Calculated properties

YInO3 (Pnma), -1.6% biaxial strain in the (010) plane by DD-r2SCANH => computed energy band gap 5.43 eV; vs experiment: unstrained YInO3 (P63cm): band gap 3.8 eV (powder, diffuse reflectance edge)
SrNiF6 (R-3m), -4.5% biaxial strain in the (11-20) plane by PBE0 => computed energy band gap 4.58 eV
lead silicide (PbSi₅) (C2/m) by HSE06 => computed energy band gap 0.53 eV
Al₃PAsSb (P3m1) by HISS => computed energy band gap 1.34 eV
full-Heusler TaFe₂Ga by r2SCAN+SOC => computed energy band gap 0.32 eV
Zn₂Ge₂P₃Sb (C2) by HISS+SOC => computed energy band gap 1.70 eV
intermetallic AuRh₃ (P6̄m2) by r2SCAN => computed energy band gap 0.00 eV
CsMgAuS2 (Cmme) by DD-PBE0 => computed energy band gap 3.59 eV